Computed values

## BaCuSi (barium copper silicide) (space group P2_13)
DFT-r2SCAN results
magnetic moment: 0.00 μB per atom

## (111)-oriented intermetallic UPt3 surface (space group Pm-3m)
RPBE results
adsorption energy of H by RPBE: -0.03 eV
adsorption energy of CO by RPBE: -0.80 eV
adsorption energy of H less that of CO by RPBE: 0.77 eV

## Pa3Sb (protactinium antimonide) (space group Pm-3m), (110) surface
DFT-PBE results
surface energy: 1.54 J/m²

## Mo2Ga3B2 (molybdenum gallium boride) (space group Cmmm)
r2SCAN+rVV10 results
volume: 13.6 Å³ per atom

## intermetallic TmPtIn (space group P-62m)
DFT-r2SCAN results
volume: 21.0 Å³ per atom

## Tl3AlF6 (thallium aluminum fluoride) (space group I4/m)
r2SCAN+rVV10 results
formation energy: -2.74 eV per atom

## NaInSe2 (sodium indium selenide) (space group R-3m)
DFT-r2SCAN results
magnetic moment: 0.00 μB per atom

## CdKPO4 (space group I-4)
a hybrid's calculation of manganese's light (HSE06 ΔSCF on r2SCAN+U's structure, scaled to measurement) results
energy of Mn²⁺'s emission: 2.13 eV

## ThTlSbO6 (space group P312)
r2SCAN+rVV10 results
magnetic moment: 0.00 μB per atom

## TlAcI (thallium actinium iodide) (space group P-3m1)
vdW-DF-cx results
formation energy: -0.92 eV per atom

## CsCl-type RuSi (space group Pm-3m), (210) surface
r2SCAN+rVV10 results
work function: 4.79 eV

## Ir4Cd2B3 (iridium cadmium boride) (space group Amm2)
r2SCAN+rVV10 results
density: 14.68 g/cm³
energy above competing phases: 28 meV/atom
cohesive energy: 5.98 eV/atom
states at Fermi level: 0.26 per eV per atom

## BiO2 (bismuth oxide) (space group P-3m1)
DFT-PBE results
magnetic moment: 0.00 μB per atom

## Be2AsI (space group I-42d)
HSE06+D3 results
volume: 19.7 Å³ per atom

## LiMgCl3 (space group C2/m)
r2SCAN+rVV10 results
formation energy: -2.15 eV per atom

## TaOF3 (space group Cmcm)
DFT-r2SCAN results
density: 6.35 g/cm³
energy above competing phases: -36 meV/atom
cohesive energy: 6.11 eV/atom